Computed values

[r2SCAN+D3(BJ)] silver copper oxide AgCu3O2 (Cmce), biaxially strained by -1% in the (001) plane: reciprocal of the direction-averaged inverse hole effective mass = 0.526 mₑ
[DFT-PBE] ordered PbZr0.5Ti0.5O3 (I4mm): softest optical mode frequency at q = 0 (negative if unstable) = 22.25 cm⁻¹, mean high-frequency relative permittivity = 6.411, polarization-averaged long-wavelength refractive index = 2.532, n_e − n_o = -0.073 [experiment: PbZr0.5Ti0.5O3 (alloy, P4mm): refractive index 2.54 (film, ellipsometry at 633 nm); PbZr0.5Ti0.5O3 (perovskite, P4mm): electronic permittivity 5.64 (film, spectroscopic ellipsometry)]
[DFT-r2SCAN] ordered Mg0.4Hg0.6O (Imm2) (remark: doubtful): enthalpy of formation = -1.30 eV atom⁻¹
[RPBE] hcp Li (P63/mmc) (remark: without LO-TO splitting): highest-frequency Γ mode without LO–TO splitting = 323 cm⁻¹
[DFT-PBEsol] BiAsO4 (I4_1/a): enthalpy of formation = -1.39 eV atom⁻¹ [experiment: BiAsO4 (phase not stated): formation enthalpy -795.21 kJ/mol (298.15 K)]
[TPSS] sellaite (MgF2), TiO2 (rutile) type input geometry: calculated minimum vertical band gap = 7.285 eV [experiment: optical gap 11.8 eV (single crystal)]
[DFT-PBE] ordered Sc0.5In0.5N (P4/mmm) (remark: doubtful): static ε_r = 73.5
[DFT-PBEsol] scandium lutetium aluminum oxide Sc2LuAlO6 (P-6m2), ε_[0001] = -1.5%, uniaxial: reciprocal of the direction-averaged inverse hole effective mass = 1.238 mₑ, energy relative to the unstrained structure = 1.821 meV per atom, uniaxial normal stress (compression negative) = -3.042 GPa
[MACE-MPA-0 (machine-learned potential)] HfCrN2 (P-3m1) (remark: without LO-TO splitting): highest-frequency Γ mode without LO–TO splitting = 434 cm⁻¹
[DFT-PBE] lithium cadmium chloride Li6CdCl8 (Fm-3m): static ε_r = 17.8
[DFT-PBEsol] chromium niobium sulfide CrNb3S6 (P6_322), biaxially strained by +0.5% in the (10-10) plane: c = 11.95 Å, calculated density = 5.135 g/cm3, ⟨d_NN⟩ = 2.399 Å, d_min(S–first shell) = 2.372 Å, largest S–ligand distance in the first coordination shell = 2.491 Å, out-of-plane strain normal to (10-10) = -0.218 % [experiment: unstrained CrNb3S6 (hexagonal Nb3CoS6 type, P6322): a = 5.741, c = 12.101 Å (powder x-ray diffraction)]
[WC] wurtzite InN, biaxially strained by -3.6% in the (11-20) plane, cell otherwise fixed: energy relative to the unstrained structure = 42.10 meV per atom, average in-plane stress (σ_xx + σ_yy)/2 (tensile > 0) = -12.62 GPa